Computed values

wurtzite AlP (P63mc), (11-20) surface, 13.5 Å film
functional: HSE06@PBE
calculated minimum direct band gap: 2.640 eV
experiment: bulk AlP (zincblende, F-43m): smallest direct gap 3.63 eV (4 K, optical)

monoclinic Ga₂SSe (Cm), two-dimensional (2D) nanosheet, 2 layers
functional: PBE0@PBE
calculated minimum direct band gap: 3.268 eV

orthorhombic titanium orthosilicate (TiSiO₄) (Cmmm)
functional: DFT-PBE
calculated minimum direct band gap: 1.143 eV

CuPt-ordered AsGa₂P(112̄0) surface, 4.0 Å film
functional: HSE06@PBE
calculated minimum direct band gap: 1.403 eV
experiment: GaP0.5As0.5 (alloy, F-43m): smallest direct gap 2.04 eV (polycrystal, 1e+17 carriers per cm³, 300 K, electroreflectance)

orthorhombic AlAs₂Ga (Pmn2₁)
functional: DFT-r2SCAN
calculated minimum direct band gap: 1.732 eV

zinc oxide (ZnO), (101̄0) surface plane, 11.2 Å film
functional: HSE06@PBE
calculated minimum direct band gap: 2.554 eV
experiment: bulk ZnO (P63mc): band gap 3.34 eV

monoclinic As₃Ga₂In₂Sb(0 1 0) surface (Cm), 10.6 Å film
functional: DFT-PBEsol
calculated minimum direct band gap: 0.664 eV

Si3Ge2Sn (P3m1), (11-20) surface, 8.0 Å film, hydrogen-capped
functional: DFT (LDA)
calculated minimum direct band gap: 1.120 eV

monoclinic MoS₆W₂ (Cm), two-dimensional (2D) nanosheet, 1 layer
functional: DFT-PBEsol
calculated minimum direct band gap: 1.875 eV

elpasolite dipotassium sodium hexafluoroaluminate
functional: r2SCAN+D3(BJ)-ATM
calculated minimum direct band gap: 8.276 eV

rhombohedral SSb₂SeTe (R3m)
functional: HSE06@PBE
calculated minimum direct band gap: 0.841 eV

orthorhombic GeO₄Sn(1 0 0) surface (Cmmm), 13.1 Å film
functional: revTPSS
calculated minimum direct band gap: 0.808 eV

hafnon (hafnium silicate), (1 1 0) surface plane, 7.0 Å film
functional: HSE06@PBE
calculated minimum direct band gap: 5.994 eV

trigonal Mg₂SSe(112̄0) surface (P3m1), 12.5 Å film
functional: HSE06@PBE
calculated minimum direct band gap: 3.896 eV

WMo2S6 (Cm)
functional: DFT-HSE06
calculated minimum direct band gap: 1.471 eV

roquesite (copper indium sulfide), (1 1 0) surface plane, 9.7 Å film
functional: HSE03
calculated minimum direct band gap: 1.496 eV
experiment: bulk CuInS2 (I-42d): band gap 1.57 eV

SnSi3 (P3m1), (11-20) surface, 6.1 Å film, hydrogen-capped
functional: DFT-r2SCAN
calculated minimum direct band gap: 2.647 eV

zinc-blende BP (F-43m)
functional: HSE06@PBE
calculated minimum direct band gap: 4.320 eV
experiment: BP (F-43m): smallest direct gap 4.25 eV (film, photo- and electroreflectance)

wurtzite magnesium telluride(112̄0) surface, 9.1 Å film
functional: DFT-PBEsol
calculated minimum direct band gap: 2.682 eV
experiment: bulk MgTe (β, wurtzite, P63mc): band gap 3.49 eV (direct)

hexagonal boron nitride (BN) (P6̄m2), two-dimensional (2D) nanosheet, 1 layer
functional: DFT (LDA)
calculated minimum direct band gap: 4.538 eV
experiment: BN (hexagonal (layered), P63/mmc): smallest direct gap 6.42 eV (film, 300 K, photocurrent excitation spectroscopy)

monoclinic Bi₃SbSeTe₅ (Pm)
functional: PBE+D3(BJ)
calculated minimum direct band gap: 0.242 eV

monoclinic HfPtS₂Se₂ (Pm), two-dimensional (2D) nanosheet, 2 layers
functional: PBE0@PBE
calculated minimum direct band gap: 2.038 eV

indium nitride (InN), (101̄0) surface plane, 9.3 Å film
functional: DFT-PBEsol
calculated minimum direct band gap: 0.424 eV
experiment: bulk InN (P63mc): band gap 0.68 eV (300 K, direct)

monoclinic GeO₄Si(0 1 0) surface (Pc), 14.1 Å film
functional: DFT-PBEsol
calculated minimum direct band gap: 2.939 eV

gamma-copper(I) iodide(1 1 0) surface, 19.0 Å film
functional: HSEsol
calculated minimum direct band gap: 2.727 eV
experiment: bulk CuI (zincblende, F-43m): band gap 3.1 eV

CO2, (0001) film, about 8 Å thick
functional: HSE06@PBE
calculated minimum direct band gap: 7.747 eV

orthorhombic MgO₄Zn₃ (Amm2)
functional: AM05
calculated minimum direct band gap: 1.484 eV
experiment: MgO4Zn3 (alloy, P63mc): band gap 3.83 eV (film, optical absorption)

monoclinic germanium phosphide (GeP) (C2/m), two-dimensional (2D) nanosheet, 2 layers
functional: PBE+D3(BJ)
calculated minimum direct band gap: 0.966 eV
experiment: bulk GeP (C2/m): band gap 0.9 eV

sodium chloride (NaCl)
functional: DFT-HSE06
calculated minimum direct band gap: 6.459 eV
experiment: band gap 8.5 eV

rutile (titanium dioxide), (1 0 0) surface plane, 11.6 Å film
functional: WC
calculated minimum direct band gap: 2.026 eV
experiment: bulk TiO2 (rutile, P42/mnm): smallest direct gap 3.2 eV

monoclinic PtS₂Se₂Zr (Pm), two-dimensional (2D) nanosheet, 1 layer
functional: HSE06@PBE
calculated minimum direct band gap: 1.763 eV

orthorhombic Mg₃O₅Zn₂(0 1 0) surface (Immm), 4.2 Å film
functional: HSE06@PBE
calculated minimum direct band gap: 4.043 eV